Calculated properties

rev-vdW-DF2 run on Ge₂SiC [P3m1] finished: lattice parameter a = 3.029 Å, lattice parameter c = 8.351 Å, mass per unit volume = 4.639 g cm⁻³, nearest-neighbor distance averaged over all atoms = 2.064 Å, shortest C–neighbor distance in the first coordination shell = 1.852 Å, distance from carbon to the furthest atom in its first coordination sphere = 2.035 Å
PBE run on NaC [I4₁/acd] finished: lattice parameter a = 6.781 Å, lattice parameter c = 12.63 Å, mass per unit volume = 1.601 g cm⁻³, nearest-neighbor distance averaged over all atoms = 1.939 Å, shortest C–neighbor distance in the first coordination shell = 1.263 Å, distance from carbon to the furthest atom in its first coordination sphere = 1.263 Å [expt.: a = 6.756, c = 12.688 Å (tetragonal), density = 1.575 g/cm³ (288 K)]
PBEsol run on Fe6PtPd [P4/mmm] finished: lattice parameter a = 3.670 Å, lattice parameter c = 7.353 Å, mass per unit volume = 10.67 g cm⁻³, nearest-neighbor distance averaged over all atoms = 2.595 Å, shortest Pt–neighbor distance in the first coordination shell = 2.595 Å, distance from platinum to the furthest atom in its first coordination sphere = 2.599 Å
r2SCAN+rVV10 run on TaW₂MoS₈ [Pmm2], uniaxial [100] strain of -2% finished: lattice parameter a = 3.153 Å, b = 12.34 Å, lattice parameter c = 5.603 Å, mass per unit volume = 6.866 g cm⁻³, nearest-neighbor distance averaged over all atoms = 2.409 Å, shortest W–neighbor distance in the first coordination shell = 2.405 Å
PBEsol run on Zn₂Sn₃O₈ [P6₃mc], -2% biaxial strain parallel to (0001) finished: lattice parameter a = 6.143 Å, lattice parameter c = 9.521 Å, mass per unit volume = 6.563 g cm⁻³, nearest-neighbor distance averaged over all atoms = 2.015 Å, shortest O–neighbor distance in the first coordination shell = 1.976 Å, distance from oxygen to the furthest atom in its first coordination sphere = 2.246 Å
rev-vdW-DF2 run on Si₃H [P3̄m1], -1% biaxial strain parallel to (0001) finished: lattice parameter a = 3.814 Å, lattice parameter c = 11.33 Å, mass per unit volume = 1.983 g cm⁻³, nearest-neighbor distance averaged over all atoms = 1.923 Å, shortest Si–neighbor distance in the first coordination shell = 1.504 Å, distance from silicon to the furthest atom in its first coordination sphere = 2.371 Å
PBE run on CuInO₂ [P4mm] finished: lattice parameter a = 4.001 Å, lattice parameter c = 3.294 Å, mass per unit volume = 6.626 g cm⁻³, nearest-neighbor distance averaged over all atoms = 2.077 Å
PBE run on Cs₃CoBr₅ [I4/mcm], -2% biaxial strain parallel to (001) finished: lattice parameter a = 9.695 Å, lattice parameter c = 15.60 Å, mass per unit volume = 3.884 g cm⁻³, nearest-neighbor distance averaged over all atoms = 2.976 Å, shortest Co–neighbor distance in the first coordination shell = 2.400 Å, distance from cobalt to the furthest atom in its first coordination sphere = 2.400 Å [expt.: unstrained Cs3CoBr5 (I4/mcm): a = 9.46, c = 15.04 Å (diffraction)]